Simulation summary

Calculations on Zr4CrC2N3 in No. 139 with SCAN yield an electronic DOS in a window of about ±0.2 eV centered on the Fermi energy of 0.273 states/eV per atom, a spin polarization ratio near the Fermi energy of 14.95 % and a highest spin magnetic moment among all atomic sites of 2.953 μB.

Calculations on I2O5 in P21/c (+3% biaxial strain in the (010) plane, other dimensions held) with PBEsol yield a calculated bandgap energy of 2.65 eV.

With PBEsol, we obtain for a two-dimensional (2D) nanosheet of Ca2CuO2Br2 (under an in-plane biaxial strain of +1.6%) an electronic DOS in a window of about ±0.2 eV centered on the Fermi energy of 0.134 states/eV per atom, a strain energy per atom of 5.873 meV atom⁻¹ and a mean in-plane 2D stress (positive = tensile) of 2.688 N/m.

Calculations on TiSnS2Se2 in No. 12 (uniaxial strain ∥ [010]: +3%) with PBE+D3(BJ) yield an electronic DOS in a window of about ±0.2 eV centered on the Fermi energy of 0.268 states/eV per atom, a strain energy per atom of 5.292 meV atom⁻¹ and a uniaxial stress (tension positive) of 2.631 GPa.

Calculations on monoclinic Ag3VO4 (biaxial ε∥ = -1.5%, (001) plane) with PBEsol (remark: doubtful) yield an ε(0) of 12.2. As measured, unstrained Ag3VO4 (C2/c) has a static permittivity of 13 (polycrystal, 92% dense, 298 K, AC impedance spectroscopy).

With PBEsol, we obtain for a sheet of Pt2STe (+1% uniaxial strain along a shortest lattice vector, other dimensions held) a mean nearest-neighbor separation of 2.453 Å, a vertical distance between the top and bottom atoms of 3.836 Å, a shortest Te–neighbor distance in the first coordination shell of 2.579 Å and a maximum first-shell Te–neighbour separation r_max of 2.580 Å.

With PBEsol, we obtain for rock salt SnTe in No. 225 an average volume per atom of 30.9 Å3/atom. When it is measured, the volume is 31.45 Å³/atom (diffraction).

Calculations on ordered KCl0.5Br0.5 in No. 123 (at p = 4.5 GPa) with B3LYP yield a calculated bandgap energy of 6.77 eV.

With GFN1-xTB (tight binding), we obtain for Ga4Al3As7 in No. 160 (ordered, space group R3m, 14% unlike pairs) an average volume per atom of 23.0 Å3/atom.

With r2SCAN, we obtain for IrCoAl2 in P4/mmm (+3.6% uniaxial strain along [001]) a magnetic moment per atom of 0.12 Bohr magnetons per atom.

Calculations on AlBNP in No. 8 with PBEsol yield an a-axis length of 12.34 Å, a lattice constant b of 3.074 Å, a lattice parameter c of 5.069 Å, a crystallographic density Dx of 2.906 g/cm^3, a mean nearest-neighbor separation of 1.788 Å and a lattice angle β of the conventional cell of 100.2 degrees.

With PBEsol, we obtain for ScAl3C3 in No. 194 a C44 of 151.2 GPa, a νH of 0.180, a vL (polycrystal) of 10.42 km s⁻¹, a transverse acoustic velocity vT in polycrystalline form of 6.513 km s⁻¹ and a Debye temperature from elastic constants of 945.9 K.